DFT results

Calculations on vanadium at the Cr position in MnCrSb2 [P-3m1] (25% V substitution) with revPBE yield a DOS within ~0.4 eV of EF of 0.617 states/eV per atom, a spin polarisation in the vicinity of the Fermi level of 18.03 %, a total magnetic moment per cell of 23.52 μ_B and a maximum site-projected spin moment of 3.433 μ_B.
Calculations on a neutral S-on-Se antisite in W2S3Se [Pmn21] (24-atom cell, from the pure elements) with PET-OMAD-S+D3(BJ) (machine-learned potential) yield a defect formation enthalpy ΔHf of -0.68 eV.
Calculations on NiPtCo [P4/nmm] with EAM (force field) yield a lowest q = 0 optical phonon frequency ν_opt (minus sign if imaginary) of 64.02 1/cm.
With BLYP, we obtain for the (0001) surface of LuAl3 [P63/mmc] (6.9 Å film) (remark: doubtful: it includes the strain energy of another functional's geometry) a surface energy of 0.79 J m⁻².
With PBEsol, we obtain for a free-standing 2D crystal of stannic sulfide an IP of 6.73 eV.
Calculations on Bi4TeS3Se2 [P2/m] with optB88-vdW (remark: doubtful) yield a hole effective mass (harmonic mean over directions) of 0.193 m_0.
Calculations on Al2Ga3AsSb4 [Cm] with PBE yield a cell volume per atom of 28.9 Å³ per atom.
Calculations on Ni3Pd2PtSi3 [Amm2] with PBE yield a cell parameter a of 3.508 Å, a b lattice parameter of 10.63 Å, a c-axis length of 6.188 Å, a theoretical density of 9.616 g/cm3, a mean nearest-neighbor separation of 2.374 Å and a separation of the closest pair of atoms of 2.325 Å.
Calculations on Sb substituting for Sn in Nb2CSn MAX phase [P63/mmc] (25% Sb) with r2SCAN yield a DOS within ~0.4 eV of EF of 0.469 states/eV per atom.
Calculations on the (10-10) face of mercury(II) sulfide [P6_3mc] (7.4 Å slab) with PBE yield a theoretical bandgap energy of 0.49 eV. Measurements on bulk HgS (P3221) find a band gap of 2.0 eV.
Calculations on the (001) face of Hf2MgO5 [Cmcm] (10.4 Å slab) with HSE06@PBE yield a theoretical lowest direct bandgap of 5.377 eV.
Calculations on the (11-20) face of WC-type molybdenum mononitride (5.7 Å slab) with PBE (remark: doubtful: it includes the strain energy of another functional's geometry) yield a surface energy of 1.84 J m⁻².
With HSE06, we obtain for the (100) face of θ-aluminum(III) oxide (17.4 Å slab) a theoretical lowest direct bandgap of 6.152 eV. Measurements on bulk Al2O3 (sapphire, R-3c) find a band gap of 9.0 eV.
With PBEsol, we obtain for a neutral N-site vacancy (site 2 of 2) in Hf4CN3 [R-3m] (32 atoms/cell) a DOS within ~0.4 eV of EF of 0.269 states/eV per atom.
Calculations on the (11-20) face of Sr2H3I [P-3m1] (6.4 Å slab) with LDA yield an IP of 4.11 eV.
Calculations on a sheet of CrSiTe3 [R-3] (2 layers) with r2SCAN+D3(BJ) yield an IP of 5.21 eV.